Simulation summary

HSE06 run on Tl3ErV2O8 (P-3m1) finished: net magnetic moment = 0.21 μB/atom
HSE06 run on TiNbMo2O6 (R3), at 2.5 GPa finished: largest spin moment on one atom = 1.979 μB
PBEsol+DMFT run on WIrCoCu (F-43m, No. 216) finished: largest lasting moment of a d shell in the paramagnet = 0.681 μB, largest instantaneous moment of a d shell = 1.545 μB, mass enhancement of the quasiparticles = 1.808
r²SCAN run on Ba2Cu4Sn3Bi (P-4m2, No. 115), ε_biax = +2% in the (100) plane finished: energy relative to the unstrained cell = 5.608 meV/atom, mean in-plane stress, positive in tension = 1.845 GPa
r²SCAN run on Ba2GaSe (Cmcm, No. 63), [100]–[001] shear strain: +1.5% finished: calculated band gap = 0.00 eV
PBEsol run on Y3Sc3C2 (C2/m, No. 12), ordered C2/m structure with 61% unlike-atom pairs finished: formation energy = -0.25 eV/atom
SCAN+rVV10 run on VGe2 (I4/mmm, No. 139) finished: volume = 14.2 Å³/atom
HSE06 run on Cu2MoSe4 (I-42m, No. 121), [100]–[001] shear strain: +3.6% finished: calculated band gap = 1.54 eV
r²SCAN run on Zn2In2GaGe (P1, No. 1) finished: lattice constant a = 4.053 Å, lattice constant b = 5.222 Å, lattice constant c = 6.310 Å, density = 6.986 g/cm³, mean distance to the nearest neighbour = 2.681 Å
HSE06 run on NaLi2LaBi2 (P-3m1) finished: calculated band gap = 0.45 eV
PET-OMAD-S (machine-learned potential) run on TaWSi2C4 (P3m1, No. 156) finished: bulk modulus = 220 GPa
LDA run on Bi2O2ClBr, 2D sheet, in-plane εxx = εyy = +1% (remark: doubtful) finished: electron affinity = 5.40 eV
MACE-MPA-0 (machine-learned potential) run on AgCu3Au3 (I4mm, No. 107) (remark: without LO-TO splitting) finished: highest zone-center phonon frequency = 195 cm-1
SOGGA run on Rb2NbBr4I2 (I4/mmm, No. 139) finished: density of states within about 0.2 eV of the Fermi level = 0.938 states/eV per atom
MS1 run on In5AlP4Sb2 (P3m1, No. 156) finished: formation energy = -0.20 eV/atom
PBEsol run on V2MoTiN4 (P-6m2), on the lattice of V2MoCrN4 finished: elastic constant C33 = 888.5 GPa, elastic constant C44 = 280.3 GPa, Poisson's ratio (Hill average) = 0.250, longitudinal speed of sound in a polycrystal = 10.12 km/s, transverse speed of sound in a polycrystal = 5.846 km/s, elastic Debye temperature = 941.4 K
vdW-DF3-opt1 run on Ti2RuNiSb2 (I-42d) finished: calculated band gap = 0.40 eV
r²SCAN run on GeBi2S2Te2 (Pmm2, No. 25), P = 1 GPa finished: volume = 30.0 Å³/atom
PBEsol run on Al2In2NPAs2 (Amm2, No. 38) finished: calculated band gap = 0.00 eV
PBEsol run on Ge2SeTe, sheet, +1.5% biaxial strain in its plane finished: mean distance to the nearest neighbour = 2.596 Å, height between the outermost atoms = 2.805 Å, shortest distance from Se to its first shell of neighbours = 2.492 Å, longest distance from Se to its first shell of neighbours = 2.688 Å
rMS-RPBEl run on SbSe2 (C2, No. 5) finished: hole mass (harmonic mean over directions) = 0.260 m_e
HSE06 run on CdGa4Se7 (C2/c, No. 15) finished: calculated band gap = 1.01 eV
WC run on TbCuAs2 (P4/nmm, No. 129) finished: density of states within about 0.2 eV of the Fermi level = 2.305 states/eV per atom, spin polarisation near the Fermi level = -88.15 %, largest spin moment on one atom = 5.920 μB
GW (G₀W₀@PBE) run on BaSrTi2O6 (Pmm2, No. 25) finished: calculated smallest direct gap = 4.080 eV; vs observed: BaSrTi2O6 (alloy, Pm-3m): smallest direct gap 3.96 eV (film, optical transmittance)
WC run on ScAgLi2 (Fm-3m) finished: formation energy = 0.03 eV/atom
PBEsol run on MgPt4PdSb (P4/mmm), -1.5% biaxial strain in the (001) plane finished: volume = 16.4 Å³/atom
r²SCAN run on C14H26NiO6 (P-1, No. 2) finished: net magnetic moment = 0.04 μB/atom
PBEsol run on Fe7InN2 (P4/mmm, No. 123) finished: density of states within about 0.2 eV of the Fermi level = 0.955 states/eV per atom, spin polarisation near the Fermi level = -44.68 %, largest spin moment on one atom = 2.815 μB, orbital moment of the most magnetic element = 0.048 μB
HSE06 run on HgHfN2 (P3m1, No. 156) finished: density = 12.11 g/cm³, mean distance to the nearest neighbour = 2.157 Å, lattice constant a = 3.326 Å, lattice constant c = 5.828 Å, mean distance from the Hg site to its 4 nearest neighbours = 2.373 Å
PBEsol run on Mo3Ga2 (P4/mbm, No. 127) finished: bulk modulus = 220 GPa
SevenNet-0 (machine-learned potential) run on GdCuOSe (P4/nmm, No. 129) finished: elastic constant C44 = 14.36 GPa, Poisson's ratio (Hill average) = 0.358, longitudinal speed of sound in a polycrystal = 3.920 km/s, transverse speed of sound in a polycrystal = 1.841 km/s, elastic Debye temperature = 240.0 K
TASK run on Sn2TeS6 (P-31m, No. 162) finished: mean electron effective mass = 0.65 m_e